DFT results

Task: estimate the rigid-ion Morse (force field) result for MgO (space group Fm-3m) (+1% biaxial strain in the (001) plane).
Answer: ΔE vs. the undeformed cell 1.848 meV per atom and average of the two in-plane principal stresses (tension taken as positive) 3.028 GPa

Task: estimate the DFT (PBEsol) result for Sr5Si3 (space group I4/mcm).
Answer: volume 31.1 Å^3/atom
Experiment gives it a volume of 32.17 Å³/atom (298 K, diffraction).

Q: What does PET-OMAD-S (machine-learned potential) give for Y5Ni2Bi (space group I4/mcm) (-2.4% biaxial strain in the (001) plane)?
A: The ΔE vs. the undeformed cell is 3.364 meV per atom and the average of the two in-plane principal stresses (tension taken as positive) is -1.073 GPa.

Q: What does rigid-ion Morse (force field) give for MgZn3O4 (space group P-43m) (-1.5% uniaxial strain along [001])?
A: The volume is 11.7 Å^3/atom.

Task: estimate the PBE+D3(BJ) result for InGaCdO4 (space group R3m).
Answer: volume 13.2 Å^3/atom

Task: estimate the DFT-LDA result for Ti2MoWCN (space group Imm2).
Answer: electronic DOS in a window of about ±0.2 eV centered on the Fermi energy 0.820 states/eV per atom

Task: estimate the DFT (PBE) result for CaCuOS (space group Pmmm).
Answer: mean Fermi velocity ⟨v_F⟩ 5.862 10⁵ m/s

Q: What does r2SCAN meta-GGA give for ordered Ge0.75Si0.25O2 (space group P2/m)?
A: The calculated band-gap energy is 3.07 eV.

Q: What does r2SCAN meta-GGA give for Nb2CrSe4 (space group C2/m) (-1% uniaxial strain along [100]) (remark: doubtful)?
A: The electronic DOS in a window of about ±0.2 eV centered on the Fermi energy is 0.790 states/eV per atom, the ΔE vs. the undeformed cell is 0.900 meV per atom and the applied uniaxial stress (σ > 0 for tension) is -1.451 GPa.

Q: What does DFT (PBEsol) give for InAlSb2 (space group Cm)?
A: The ΔE_f is -0.08 eV atom⁻¹.

Task: estimate the DFT (PBE) result for PbSrHfSnO6 (space group Pmmm) (cell parameters taken from BaSrHfSnO6).
Answer: CBM effective mass 0.48 m0

Q: What does EAM (force field) give for AgCuAl (space group P3m1) (+2.4% uniaxial deformation along [0001])?
A: The ΔE vs. the undeformed cell is 3.821 meV per atom and the applied uniaxial stress (σ > 0 for tension) is 3.286 GPa.

Q: What does PET-OMat-S+D3(BJ) (machine-learned potential) give for Ga2S2Te (space group I41md) (+2.4% biaxial strain in the (001) plane)?
A: The volume is 25.9 Å^3/atom.

Task: estimate the PBE+D3 result for NaLaPI (space group P4/mmm) (cell parameters taken from NaLaAsI).
Answer: calculated band-gap energy 0.15 eV

Task: estimate the DFT (PBE) result for Fe2Pt3 (space group I4/mmm) (on the lattice of Fe2Ni3).
Answer: avg. NN distance r_NN 2.464 Å and average Pt-site bond length (12 nearest neighbors) 2.532 Å

Task: estimate the DFT (PBE) result for zinc pyroarsenate (space group C2/m).
Answer: volume 12.5 Å^3/atom
Experimentally, Zn2As2O7 (C2/c) has a volume of 12.13 Å³/atom (240 K, diffraction).

Task: estimate the PBE+D3(BJ) result for Hf2ZrVSe8 (space group P-3m1) (+1% biaxial strain in the (0001) plane).
Answer: electronic DOS in a window of about ±0.4 eV centered on the Fermi energy 0.324 states/eV per atom, spin polarization near E_F 55.81 %, maximum site-projected spin moment 1.273 μ_B, ΔE vs. the undeformed cell 1.718 meV per atom and average of the two in-plane principal stresses (tension taken as positive) 1.177 GPa

Task: estimate the WC result for NaMnF3 (space group Pm-3m).
Answer: magnetic moment per atom 0.00 Bohr magnetons per atom

Q: What does DFT (PBEsol) give for NiCu (space group Pmmn) (-0.75% equibiaxial strain in (001))?
A: The distance from Ni to its farthest first-shell neighbor is 2.520 Å and the ε_⊥ (normal to the (001) plane) is 0.738 %.

Q: What does DFT (PBE) give for ordered Cd0.625Zn0.375Se (space group Cm)?
A: The theoretical density is 5.278 g/cm^3, the avg. NN distance r_NN is 2.560 Å, the unit cell dimension a is 27.95 Å, the length of lattice vector b is 4.247 Å, the unit-cell edge length c is 7.399 Å and the angle between the a and c axes of the conventional cell is 95.28 deg.

Q: What does PBE+D3(BJ) give for ordered InSe0.5S0.5 (space group R3m)?
A: The CBM effective mass is 0.10 m0.

Q: What does DFT (PBE) give for body-centered cubic tungsten?
A: The electronic DOS in a window of about ±0.2 eV centered on the Fermi energy is 0.449 states/eV per atom, the mean Fermi velocity ⟨v_F⟩ is 7.851 10⁵ m/s, the G_VRH is 148.7 GPa, the polycrystalline Young's modulus (Hill) is 383.6 GPa, the c11 is 514.4 GPa and the c12 is 199.8 GPa.
Measurements on it find a shear modulus of 161 GPa (bcc), a Young's modulus of 407 GPa (wire), a C11 of 517 GPa (bcc, single crystal) and a C12 of 198 GPa (bcc, single crystal, 298 K).

Task: estimate the DFT (PBE) result for MnB4 (space group Pnnm) (spins ferromagnetic).
Answer: ΔE_f -0.28 eV atom⁻¹

Task: estimate the DFT (PBEsol) result for Nb3CrN4 (space group Imm2) (-1% equibiaxial strain in (010)).
Answer: unit cell dimension a 2.860 Å, length of lattice vector b 11.20 Å, unit-cell edge length c 4.925 Å, theoretical density 8.142 g/cm^3, avg. NN distance r_NN 2.128 Å and shortest Nb–neighbor distance in the first coordination shell 2.131 Å

Task: estimate the rev-vdW-DF2 result for SnPbSeTe (space group P4/mmm) (-1.5% uniaxial deformation along [001]).
Answer: volume 31.8 Å^3/atom

Q: What does HSE06@PBE give for Sn2CO6 (space group C222)?
A: The calculated lowest direct band-gap energy E_dir is 3.388 eV.

Q: What does CHGNet 0.3.0 (machine-learned potential) give for Fe7Co4Ni3 (space group P4/mmm) (-0.75% uniaxial strain along [001])?
A: The volume is 11.4 Å^3/atom.

Q: What does PBE+D3(BJ) give for AuSbS2 (space group P4mm) (+1.2% uniaxial deformation along [110])?
A: The lowest zone-center optical phonon frequency (negative if imaginary) is 57.77 cm^-1.

Q: What does LDA+SOC give for GeTaCSn (space group P3m1)?
A: The electronic DOS in a window of about ±0.2 eV centered on the Fermi energy is 0.629 states/eV per atom.

Task: estimate the DFT (PBE) result for wurtzite gallium antimonide (space group P63mc) (starting from the wurtzite structure).
Answer: total energy with respect to the Pm-3m structure -281.8 meV per atom

Task: estimate the DFT (PBEsol) result for SiNbAlC (space group P-3m1).
Answer: electronic DOS in a window of about ±0.2 eV centered on the Fermi energy 0.423 states/eV per atom

Q: What does r2SCAN meta-GGA give for NaCl-type hafnium monoboride?
A: The calculated band-gap energy is 0.00 eV.
When it is measured, the band gap is 0 eV (cubic, a metal, no gap).